Crystal	Space group	System	experiment	Method	Result
HgAl2O4	P212121	-	-	r2SCAN	enthalpy of formation -2.39 eV/atom
half-Heusler LiInSn	F-43m	-	-	r2SCAN	B_0 40 GPa
RbTlCl2	Fm-3m, no. 225	-	-	HSEsol	magnetic moment per atom 0.00 Bohr magnetons per atom
LuPaO4	R-3m	-	-	HSE06	computed bandgap energy 4.84 eV
lithium tungsten oxide	Fd-3m, no. 227	gap: HSE06, wavelength: 589, thickness: 500	-	r²SCAN with independent particles and HSE06's gap	ε_∞ (IPA) 3.70
CuCo2O4	I41/amd	-	CuCo2O4 (spinel, Fd-3m): optical gap 1.38 eV (powder, direct transition, 32 nm crystallites, diffuse reflectance)	r²SCAN+U	computed bandgap energy 0.69 eV
Bi2S3	R-3m	-	Bi2S3 (Pnma): formation enthalpy -143.1 kJ/mol (298 K, tabulated standard enthalpy of formation)	HSE06+D3	enthalpy of formation -0.39 eV/atom
EuBi(BO3)2	R-3, no. 148	-	-	r2SCAN	volume per atom 12.9 Å3/atom